ordered Ba0.5Ca0.5HfO3 (Pmm2) by CHGNet 0.3.0 (machine-learned potential) -> Hill shear modulus 62.90 GPa, VRH Young's modulus 164.0 GPa, Voigt-Reuss-Hill Poisson ratio ν_VRH 0.304, longitudinal wave velocity of the polycrystalline aggregate 5.559 km/s, polycrystalline shear wave velocity 2.951 km/s, ΘD (elastic) 402.7 K
NbMoN2 (P-6m2) by DFT-PBE -> density of states N(E) averaged over approximately EF ± 0.2 eV 0.434 states/eV per atom, average band velocity magnitude at EF 4.057 10⁵ m/s
In2Al3P2As3 (R3m) by DFT-r2SCAN -> hole effective mass mh* harmonically averaged over directions 0.271 m_0
InGaAlP3 (Imm2) by DFT-PBE -> volume per atom 22.6 A^3/atom
TiSn4S8Se2 (P3m1) by DFT-r2SCAN -> calculated minimum vertical band gap 0.388 eV
ordered NbAs0.5P0.5 (Imm2) by DFT-PBEsol -> volume per atom 16.3 A^3/atom
rock salt mercury sulfide (Fm-3m) by CHGNet 0.3.0 (machine-learned potential) -> bulk modulus K 61 GPa; vs measured: HgS (cinnabar): bulk modulus = 19.4 GPa (isothermal, powder XRD)
copper(I) iodide (CuI) (P3m1), ε_biax = +1% in the (0001) plane by r²SCAN+D3(BJ) -> volume per atom 26.5 A^3/atom; vs measured: unstrained CuI (F-43m): volume = 27.74 Å³/atom (diffraction)
ordered Ge0.75Si0.25O2 (C2/m) by SevenNet-l3i5 (machine-learned potential) -> configurational energy (P2/m ordering taken as zero) -2.483 meV atom⁻¹
BNbC2 (R3m) by MACE-MPA-0 (machine-learned potential) (remark: doubtful: it relaxed to a cell whose proportions differ from the given one's by over 8%) -> wavenumber of the lowest-lying optical phonon at the Brillouin zone centre (negative if imaginary) -99.13 1/cm
BaPbZr2O6 (Fm-3m) by DFT-PBEsol -> Hill shear modulus 89.94 GPa, VRH Young's modulus 228.6 GPa, c11 322.4 GPa, c12 88.11 GPa, c44 75.30 GPa
Cs2Ag2TiTe4 (P42/mcm) by DFT-r2SCAN -> CBM effective mass 0.87 m_0
HfMn6Sn6 (P6/mmm) by DFT-r2SCAN (remark: doubtful) -> volume per atom 18.8 A^3/atom
ZrTaS2Te2, two-dimensional structure by PBEsol+SOC -> density of states N(E) averaged over approximately EF ± 0.2 eV 0.572 states/eV per atom
Mg2Pd (P6222), on the lattice of Mg2Cu by DFT-PBEsol -> ⟨dNN⟩ 2.671 angstrom, mean Pd-site bond distance (CN = 10) 2.684 angstrom
CdCu5O6 (P3m1), constrained to the MgCu5O6 lattice by DFT-PBE (remark: doubtful) -> total magnetic moment per atom 0.13 μB per atom
ReTaAs3 (Cm), ε_biax = +2% in the (100) plane by DFT-PBEsol -> d_max from Ta to its first coordination shell 3.344 angstrom, strain perpendicular to the (100) plane -0.990 %
BeMg3Hg3S7 (R3m) by PET-OMat-S (machine-learned potential) -> volume per atom 23.4 A^3/atom
Li2SrSnS4 (I-42m), at 2 GPa by DFT-PBEsol -> hole effective mass mh* harmonically averaged over directions 0.727 m_0
TaWS3Se (P3m1), ε_biax = -2% in the (0001) plane by PBE+D3(BJ) -> volume per atom 18.1 A^3/atom
ZnGeO2 (P4mm), at a pressure of 1 GPa by HSE06@PBE -> calculated VBM–CBM gap 2.12 eV
KAgTe (P4/nmm) by DFT-PBEsol -> hole effective mass mh* harmonically averaged over directions 0.296 m_0, Hill shear modulus 11.96 GPa, VRH Young's modulus 31.13 GPa, c11 52.58 GPa, c12 8.19 GPa
ordered Sn0.5Ge0.5Te (R-3m), ε_biax = +1.2% in the (0001) plane by DFT-PBEsol -> lattice parameter a 4.359 angstrom, c 20.94 angstrom, ρ_calc 6.454 g cm⁻³, ⟨dNN⟩ 3.028 angstrom, shortest Sn–neighbor distance in the first coordination shell 3.138 angstrom, d_max from Sn to its first coordination shell 3.138 angstrom
Rb4GeS4 (P-43m) by DFT-PBEsol -> CBM effective mass 0.41 m_0